Formula	Symmetry	Case	Theory	Remark	Result	expt.
Tl$_2$BeSnTe$_4$	I$\bar{4}$2m, tetragonal	wavelength: 530, thickness: 500, diameter: 5, bias: 0, gap: HSE06, bands: semilocal, shift: 0.33	AMSET (on r2SCAN's bands)	with an input set by hand	electron drift mobility in the photodiode 25.2 cm²/Vs; hole drift mobility in the photodiode 18.9 cm²/Vs	-
LaMnSbO$_6$	P312, trigonal	-	Boltzmann equation in r2SCAN+U	without scattering by spins	κ$_L$,max/κ$_L$,min at room temperature from the r²SCAN+U phonon BTE 1.28; lowest directional κ$_L$ at room temperature (r2SCAN+U, phonon BTE) 7.19 W m-1 K-1; r2SCAN+U BTE lattice thermal conductivity κ$_{lat}$ at room temperature, averaged over x, y and z 8.54 W m-1 K-1	-
CaGa10O16	R3m	temperature: 300	HSE06	-	lattice thermal conductivity along the c axis at room temperature (BTE, HSE06) 5.61 W m-1 K-1	-
chalcopyrite silver aluminium sulfide	-	-	r2SCAN	-	mean atomic volume 21.2 A^3/atom	volume 20.80 Å³/atom (diffraction)
clinopyroxene SrMnGe$_2$O$_6$	-	-	r2SCAN+U, with HSE06's ε∞	-	ε(0) 9.8	-
ZrMoO$_5$	Pnma, orthorhombic	-	r2SCANh	without LO-TO splitting	ω$_{max}$(Γ) 996 cm^-1	-
Ba$_7$Ir$_6$O$_{19}$	C2/m, monoclinic	-	LDA	-	58.4 nm reflectivity calculated with time-dependent DFT 17.5 %; 30.4 nm reflectivity calculated with time-dependent DFT 1.61 %; attenuation length at a wavelength of 58.4 nm from time-dependent DFT 4.7 nm; attenuation length at a wavelength of 30.4 nm from time-dependent DFT 18.1 nm	-
NaCu$_2$Te$_2$	P$\bar{3}$m1, trigonal	wavelength: 633, thickness: 10	r2SCAN	-	polarised reflectance contrast ΔR at 633 nm 11 points	-
Ta5Re3	Im-3m	(211) surface	r2SCAN	-	surface energy 3.50 J m⁻²	-
Mg$_3$In$_2$S$_6$	R3, rhombohedral	-	r2SCAN+rVV10	-	modulus of rigidity 17 GPa; elastic modulus (E) 44 GPa	-
Sn$_2$Te$_5$	C2/m, monoclinic	-	r2SCAN+rVV10	-	κ-weighted median phonon MFP (r2SCAN, BTE, 300 K) 10.1 nm; four-phonon scattering rate of heat-carrying phonons normalized to their total rate at room temperature (Boltzmann equation, r2SCAN functional) 14.8 %	-
Mg$_2$CdN$_2$	I4/mmm, tetragonal	-	HSE06	-	calculated lowest direct bandgap 0.52 eV	-